Simulation summary

1. NiPdCl6 (R-3, #148): mBEEF (remark: not the ground state) electron effective mass 1.85 m_e
2. Zn2Sr3K (P4mm, #99): DFT-r2SCAN density 3.024 g/cm³, mean distance to the nearest neighbour 3.381 Å, lattice constant a 3.990 Å, lattice constant c 14.93 Å, mean distance from the K site to its 9 nearest neighbours 3.842 Å
3. indium vanadate (InVO4) (F-43m, #216): HSE06+BSE binding energy of the lowest direct exciton 3.056 eV, energy of the lowest bright exciton 2.833 eV
4. Ti2ZrO (Cmmm, #65): DFT (LDA) volume 14.1 Å³/atom
5. In2YKI5Cl (P1, #1): DFT-HSE06 calculated smallest direct gap 3.541 eV
6. VTiZr2As2 (Immm, #71): SCAN+rVV10 density of states within about 0.4 eV of the Fermi level 0.463 states/eV per atom
7. L12 Ag3Au (Pm-3m, #221): OFR2 (remark: doubtful) density of states within about 0.2 eV of the Fermi level 0.303 states/eV per atom, mean Fermi velocity 10.81 10⁵ m/s
8. MgIn2ZnF6 (Fm-3m): evGW0@r²SCAN calculated smallest direct gap 5.048 eV
9. Ni10PdMn (C2/m, #12): DFT-r2SCAN density 9.259 g/cm³, mean distance to the nearest neighbour 2.458 Å, lattice constant a 7.111 Å, lattice constant b 7.105 Å, lattice constant c 5.605 Å, β of the conventional cell 108.6 °
10. Ga2NbTi (P4/mmm, #123): DFT-PBEsol elastic constant C13 124.3 GPa, elastic constant C33 202.0 GPa, elastic constant C44 113.8 GPa, Drude plasma energy (mean over directions) 5.097 eV, Drude plasma energy (in the basal plane) 5.001 eV, Drude plasma energy (along c) 5.285 eV
11. TlAuYLi (F-43m, #216): SCAN volume 19.7 Å³/atom
12. Ga2SSe2 (Imm2): PET-OMat-S (machine-learned potential) volume 25.4 Å³/atom
13. LuScGa4S8 (C2/m): DFT-HSE06 (remark: without LO-TO splitting) highest zone-center phonon 341 cm-1
14. Sc3Pd (Immm): HSE12s calculated band gap 0.00 eV
15. SnCdAgCuSTe3 (P1, #1): PET-OMat-S (machine-learned potential) bulk modulus 43 GPa
16. CoMn2Ge (F-43m, #216), -1% equibiaxial strain in (001): DFT (LDA) magnetic moment 0.75 μB/atom [experimental value: unstrained CoMn2Ge (F-43m): saturation moment per atom 0.7475 μB (polycrystal, 5 K, SQUID)]
17. Pt3Ir5 (P4/mmm, #123): SevenNet-l3i5 (machine-learned potential) volume 15.0 Å³/atom
18. TiSi2-type Al2Ru, -0.75% uniaxial deformation along [010]: LAK energy relative to the unstrained cell 0.785 meV/atom, uniaxial stress, positive in tension -2.372 GPa
19. Mo3Co (Immm, #71), -0.5% uniaxial deformation along [001]: DFT (LDA) density of states within about 0.2 eV of the Fermi level 1.241 states/eV per atom, mean Fermi velocity 2.977 10⁵ m/s, spin polarisation near the Fermi level -21.38 %, largest spin moment on one atom 0.853 μB
20. BiCdSrF (P4/nmm, #129), -2% uniaxial deformation along [110]: DFT-HSE06 calculated smallest direct gap 0.877 eV, energy relative to the unstrained cell 1.397 meV/atom, uniaxial stress, positive in tension -0.908 GPa
21. CoIrRuNb (Pmmm, #47), external pressure of 3 GPa: PET-OMat-S (machine-learned potential) volume 13.9 Å³/atom
22. AuIrSr2C (P4/mmm, #123): MACE-MPA-0 (machine-learned potential) bulk modulus 62 GPa
23. Au3Na2KSbP (R3m, #160), (0001)-plane biaxial strain: +1.6%, cell clamped out of plane: SOGGA11-X calculated band gap 2.34 eV
24. In2TeS4 (C2/m, #12), -0.75% equibiaxial strain in (001): r²SCAN+D3(BJ) volume 25.8 Å³/atom